Simulation summary

Y2Sc3InN6 (Cm), neutral Y vacancy (site 1 of 2), 24-atom cell, from the pure elements
functional: DFT (PBE)
formation energy: 8.37 eV

Hf2GeSiO8 (I-4), neutral Ge_Hf (site 1 of 2), 24-atom simulation cell, with respect to the elemental phases
functional: DFT (PBE)
remark: doubtful: it includes the strain energy of another functional's geometry
formation energy: 7.65 eV

Pt2GeSi (Pmn21), (100) surface, 7.2 Å film
functional: DFT (PBE)
remark: doubtful: it includes the strain energy of another functional's geometry
surface energy: 1.24 J/m²

CaZn2Sb2 (P-3m1)
functional: DFT (PBE)
lattice constant a: 4.498 Å
lattice constant c: 7.469 Å
lab value: a = 4.441 Å

PtCoO2 (R-3m), under -2.25% of biaxial strain in the (0001) plane (on the ordered crystal's own axes)
functional: DFT (PBE)
density of states within about 0.4 eV of the Fermi level: 0.252 states/eV per atom

Sb2POCl (P4/nmm), (100) slab, 5.8 Å thick
functional: DFT (PBEsol)
surface energy: 0.44 J/m²

Mg3NiF8 (P2/m), neutral H_i, 24-atom supercell
functional: DFT (PBEsol)
net spin moment of the cell: 3 μB
largest spin moment on one atom: 1.394 μB

CaGaGeH (P3m1), (11-20) slab, 6.2 Å thick
functional: DFT (PBE)
electron affinity: 3.67 eV

Co5Os (R32)
functional: DFT (PBEsol)
density of states within about 0.4 eV of the Fermi level: 1.295 states/eV per atom
spin polarisation near the Fermi level: -8.00 %
largest spin moment on one atom: 1.148 μB
Drude plasma energy (mean over directions): 4.308 eV
Drude plasma energy (in the basal plane): 4.002 eV
Drude plasma energy (along c): 4.863 eV

zinc blende ZnS (F-43m), neutral Zn_i, supercell size: 32 atoms, chemical potential limit: Zn-rich
functional: SevenNet-l3i5 (machine-learned potential)
formation energy: 2.53 eV

HfWFe2 (P4/mmm), (110) slab, 4.2 Å thick
functional: DFT (PBEsol)
remark: doubtful
density of states within about 0.2 eV of the Fermi level: 0.865 states/eV per atom

TaCo3 (R-3m), (0001) slab, 10.3 Å thick
functional: DFT (PBEsol)
mean distance to the nearest neighbour: 2.483 Å
distance between the film's outermost nuclei: 8.239 Å
shortest distance between two atoms: 2.439 Å

TlAlPAs (Pm), (010) surface, 14.6 Å film
functional: DFT (PBE)
mean distance to the nearest neighbour: 2.465 Å
distance between the film's outermost nuclei: 13.04 Å
shortest distance between two atoms: 2.336 Å

CrB-type CaSi (Cmcm), (001) surface, 13.5 Å film
functional: rVV10
density of states within about 0.2 eV of the Fermi level: 0.232 states/eV per atom

GaIn3N4 (P-43m), neutral V_In, 32-atom supercell
functional: DFT (r2SCAN)
net spin moment of the cell: 3 μB
largest spin moment on one atom: 0.520 μB

RuCoIrNiSi8 (P2/m)
functional: DFT (r2SCAN)
formation energy: -0.39 eV per atom

Ge4TeSe3 (R3m), Bi_Te, site fraction 1/4
functional: DFT (PBEsol)
calculated gap between filled and empty levels: 0.000 eV

TiCo2Be (Fm-3m), (110) slab, 7.9 Å thick
functional: DFT (PBEsol)
work function: 4.57 eV

RuAl2 (I4/mmm), neutral V_Ru, supercell size: 27 atoms, chemical potential limit: Al-rich
functional: optB88-vdW
formation energy: 0.73 eV

Sr2CuO3 (Immm), (001) slab, 12.7 Å thick
functional: PBE+D3
remark: doubtful
density of states within about 0.2 eV of the Fermi level: 0.118 states/eV per atom

Ga2TeS, sheet
functional: DFT (r2SCAN)
highest zone-centre vibration of the computed cell: 311.1 cm⁻¹

RuCuAl4 (I422), Ga_Al, site fraction 1/16
functional: DFT (PBEsol)
lattice constant a: 5.946 Å
lattice constant c: 5.117 Å
mean distance from the doped site to its 15 nearest neighbours: 2.968 Å
change in volume per atom: 0.052 %

C (Fd-3m), (111) slab, H-terminated 14.4 Å slab
functional: PBE0@PBE
ionization energy: 4.39 eV

InGa3N4 (Cm), (010) slab, 8.2 Å thick
functional: HSE06@PBE
calculated smallest direct gap: 2.265 eV
lab value: InGa3N4 (alloy, P63mc): band gap = 2.55 eV (film, 105 nm, 295 K, optical transmission)

Ca4I5Br3 (Cm)
functional: PET-OMat-S (machine-learned potential)
bulk modulus: 10 GPa

W5Mo (Cmmm), (010) surface, 4.5 Å film
functional: optB88-vdW
work function: 4.82 eV

TiTaAl6 (P4/mmm), neutral Al_Ta, 32-atom simulation cell, with respect to the elemental phases
functional: SCAN
remark: doubtful: it includes the strain energy of another functional's geometry
formation energy: 1.85 eV

TiCo2Hg (Fm-3m)
functional: DFT (PBE)
lattice constant a: 6.060 Å
density: 10.93 g/cm³
mean distance to the nearest neighbour: 2.624 Å
shortest distance between two atoms: 2.624 Å

scheelite-type ZrGeO4, neutral V_Zr, 24-atom simulation cell, with respect to the elemental phases
functional: MACE-MPA-0+D3(BJ) (machine-learned potential)
formation energy: 16.43 eV

SnCdTe2 (R-3m), (11-20) slab, 6.7 Å thick
functional: MACE-MPA-0 (machine-learned potential)
surface energy: 0.30 J/m²

Sb2Se3 (Pnma), 2D form, 2-layer
functional: DFT (LDA)
ionization energy: 5.20 eV
lab value: Sb2Se3 (orthorhombic, Pbnm setting, Pnma): ionisation energy = 5.13 eV ((100) face, XPS valence band edge and secondary electron cut-off)

Cs2Sn2Cl3Br3 (Amm2)
functional: PW91
hole mass (harmonic mean over directions): 0.140 m_e